As measured, Sb2Se3 (Pnma) has a highest zone-centre phonon of 213.3 cm⁻¹ (orthorhombic Pbnm, single crystal, Raman spectroscopy). Within HSE06+D3, antimonselite (antimony selenide) (remark: without LO-TO splitting) is found to have a highest zone-center phonon frequency of 241 cm⁻¹.
Within r2SCAN meta-GGA, MoFe3Si2 (molybdenum iron silicide) [P4/mmm] (+0.8% uniaxial strain along [001]) (remark: without LO-TO splitting) is found to have a highest zone-center phonon frequency of 463 cm⁻¹.
Within MACE-MPA-0 (machine-learned potential), BaInAu2Zn [I-4m2] (remark: without LO-TO splitting) is found to have a highest zone-center phonon frequency of 121 cm⁻¹.
Within MACE-MPA-0 (machine-learned potential), BaYB2O6 [R-3] (remark: without LO-TO splitting) is found to have a highest zone-center phonon frequency of 1115 cm⁻¹.
MgPbCdSnTe4 [P2/m] was studied in r2SCAN meta-GGA (remark: without LO-TO splitting), where its highest zone-center phonon frequency equals 172 cm⁻¹.
SnGe5 (tin germanide) [P3m1] (at 1.5 GPa) was studied in DFT (PBEsol) (remark: without LO-TO splitting), where its highest zone-center phonon frequency equals 280 cm⁻¹.
the La-Cu-Ga compound LaCu2Ga3 [P6/mmm] was studied in MACE-MPA-0 (machine-learned potential) (remark: without LO-TO splitting), where its highest zone-center phonon frequency equals 213 cm⁻¹.
Within r2SCAN meta-GGA, GaAl3P3As [Pm] (remark: without LO-TO splitting) is found to have a highest zone-center phonon frequency of 434 cm⁻¹.
PtSBr2 [P2_1/m] (+2% biaxial strain in the (100) plane) was studied in DFT-LDA (remark: without LO-TO splitting), where its highest zone-center phonon frequency equals 377 cm⁻¹.
HZnOF [Pnma] (+3% shear strain between [100] and [010]) was studied in PET-OMat-S (machine-learned potential) (remark: without LO-TO splitting), where its highest zone-center phonon frequency equals 3531 cm⁻¹.
Within DFT (PBEsol), ordered Si0.25Ge0.75 [R3m] (-3% biaxial strain in the (0001) plane) (remark: without LO-TO splitting) is found to have a highest zone-center phonon frequency of 417 cm⁻¹.
the Zr-Zn compound ZrZn7 [Fm-3m] was studied in HSE06 hybrid DFT (remark: without LO-TO splitting), where its highest zone-center phonon frequency equals 228 cm⁻¹.